Simulation summary

When CuBaTeO$_{6}$ (space group P312) is calculated with PBEsol, the volume is 14.6 Å³ per atom.
We ran PBEsol on Th3P4-type U$_{3}$Sb$_{4}$ (biaxial ε$_{∥}$ = +1.6%, (111) plane) and found that its lattice constant a is 9.008 Å, its density is 10.92 g/cm³, its mean distance to the nearest neighbour is 3.062 Å, its shortest distance from U to its first shell of neighbours is 3.059 Å, its longest distance from U to its first shell of neighbours is 3.191 Å and its strain normal to the (111) plane is -1.413 %. Experimentally, unstrained U3Sb4 (I-43d) has a = 9.095 Å (diffraction).